Simulation summary

## PbTiNb2Sr4O12 (No. 123)
revPBE results
remark: doubtful: it includes the strain energy of another functional's geometry
formation energy per atom: -2.46 eV/atom

## Pt2Mo-type Ni2V (No. 71)
PBEsol results
atomic volume: 11.0 Å^3/atom
measured: volume = 11.57 Å³/atom (diffraction)

## Mo2SSe2Te (P3m1), neutral Mo vacancy (next to 3 Se and 3 Te), under +1.6% of biaxial strain in the (0001) plane, 24-atom cell
LDA results
remark: doubtful: the moment doesn't fit the electron count, so bands are partly filled on this k-mesh
net spin magnetic moment per cell: 0.723 μB
maximum local spin moment: 0.062 μB

## hcp Sc (P63/mmc), (10-10) surface, 14.4 Å film
r2SCAN+rVV10 results
remark: doubtful: it includes the strain energy of another functional's geometry
E_surf: 1.40 J/m^2